Calculated properties

Task: estimate the r²SCAN result for NbS [P4/nmm].
Answer: volume per atom 16 Å3/atom
Measurements on NbS (P-6m2) find a volume of 15.55 Å³/atom (diffraction).

Task: estimate the optPBE-vdW result for Cu4ZnHgSn2Se6Te2 [Cm] (+1.5% uniaxial strain along [010]).
Answer: strain energy per atom 0.877 meV atom⁻¹ and uniaxial stress (+ tensile, − compressive) 0.722 GPa

Q: What does EAM (force field) give for Pt2Cu4Al [R3m]?
A: The volume per atom is 13 Å3/atom.

Task: estimate the r²SCAN result for W₂Nb₃ [I4/mmm].
Answer: DOS near EF (about ±0.2 eV) 0.815 states/eV per atom, isotropic shear modulus μ (Hill approximation) 54.01 GPa, aggregate Young's modulus Y (VRH) 150.0 GPa, elastic stiffness constant C11 352.1 GPa, elastic stiffness constant C12 160.2 GPa and elastic stiffness constant C13 162.6 GPa

Q: What does PET-OMat-S+D3(BJ) (machine-learned potential) give for GaTlSSe [P3m1] (uniaxial strain ∥ [11̄00]: +0.75%)?
A: The strain energy per atom is 0.246 meV atom⁻¹ and the uniaxial stress (+ tensile, − compressive) is 0.418 GPa.

Q: What does r²SCAN give for SrTl2P2 [P63/mmc]?
A: The reflectivity R(λ = 589 nm) is 42.35 %, the optical constant k at λ = 589 nm is 1.645, the n at 193 nm is 0.988 and the optical constant k at λ = 193 nm is 2.220.

Task: estimate the HLE17 result for Zn₅HgS₅Se [P3m1].
Answer: me* 0.26 m0

Task: estimate the r²SCAN+SOC result for Cr₄W₄Ta [I4/mmm] (under biaxial strain of +1% in the (001) plane).
Answer: DOS near EF (about ±0.2 eV) 0.494 states/eV per atom

Task: estimate the HISS result for NiCdRbCsF₆ [F4̄3m] (AFM stacking of FM (111) layers).
Answer: magnetization M 0.0 μ_B/atom

Q: What does PBEsol give for Sn₄FeSc₂Ge₂ [I4/mmm] (remark: doubtful)?
A: The DOS near EF (about ±0.2 eV) is 0.234 states/eV per atom.

Task: estimate the PET-OMat-S+D3(BJ) (machine-learned potential) result for C₉H₆CrO₃ [P2₁/m] (P = 2 GPa).
Answer: volume per atom 10 Å3/atom
Measurements on C9H6CrO3 (P21/m) at ambient pressure find a volume of 11.10 Å³/atom (100 K, diffraction).

Q: What does HSE06 give for Co4P6N12S [I-43m] (remark: not the ground state; doubtful: two programs disagree under PBEsol)?
A: The calculated band gap is 4.0 eV.

Q: What does PBEsol give for Ti₅ZrN₈ [Cmmm]?
A: The DOS near EF (about ±0.4 eV) is 0.336 states/eV per atom.

Q: What does EAM (force field) give for Pt3Ag7 [Amm2]?
A: The volume per atom is 16 Å3/atom.

Task: estimate the r²SCAN+D3(BJ) result for Pt₃CdMgSi [R3m].
Answer: enthalpy of formation -0.7 eV per atom

Q: What does r²SCAN give for Au₃Cr [Pm3̄m] (under biaxial strain of -2% in the (001) plane) (remark: doubtful)?
A: The strain energy per atom is 4.913 meV atom⁻¹.